Computed values

1. Cd1 Mg1 O6 Sn2 (R3, no. 146), neutral Sn vacancy defect (site 2 of 2), supercell size: 40 atoms, reference: pure elements: DFT (PBE) ΔEf 10.10 eV
2. Be1 Hg1 Se2 Te2 Zn2 (Pmm2, no. 25): DFT (PBEsol) (remark: doubtful) directionally averaged hole effective mass (harmonic mean) 0.534 m₀
3. Cd2ZnSTe2 (Imm2), (010) surface, 8.6 Å film: PBE0@PBE theoretical min. direct gap 2.534 eV
4. Bi3 Se4 (R-3m, no. 166): rVV10 near-Fermi-level density of states (DOS, window half-width ≈ 0.2 eV) 0.391 states/eV per atom
5. ordered PbTe0.75S0.25 (Pm-3m, no. 221): rev-vdW-DF2 (remark: doubtful: the cell and its end members may not have kept one structure) excess enthalpy over a mechanical mixture of Fm-3m PbS and Fm-3m PbTe 58.86 meV/atom
6. vacancy-ordered double perovskite Cs2TeCl6, (111) slab, 6.0-Å-thick slab: DFT (PBE) ionization energy 6.26 eV
7. Ge1 O6 Ti2 (C2, no. 5): DFT (PBEsol) (remark: doubtful) effective mass of electrons 1.82 m₀
8. 2H-WTe2 (P63/mmc): DFT (PBEsol) theoretical electronic band gap 0.76 eV; vs lab value: WTe2 (Pmn21): band gap 0.07 eV (nanostructure, 1 layer, micro-focus laser ARPES at 30-40 K)